rutile MoO2 [#136], +1.5% biaxial strain parallel to (110) by PET-OMat-S (machine-learned potential) => mean atomic volume 12.3 Å^3/atom [lab value: unstrained MoO2 (P42/mnm): volume = 11.02 Å³/atom (diffraction)]
InRhU [#189], +1% biaxial strain parallel to (0001) by HSE06 => net magnetic moment μ 0.79 μ_B/atom
MoWCoNi2Si4 [C2], C2 order with 0% unlike pairs by r²SCAN+rVV10 => heat of formation -0.07 eV per atom
V3Mn4Ga [Pmmm] by PBEsol => cell length a 2.878 Å, b lattice parameter 4.022 Å, cell parameter along the c axis 8.026 Å, density ρ 7.905 g/cc, ⟨d_NN⟩ 2.436 Å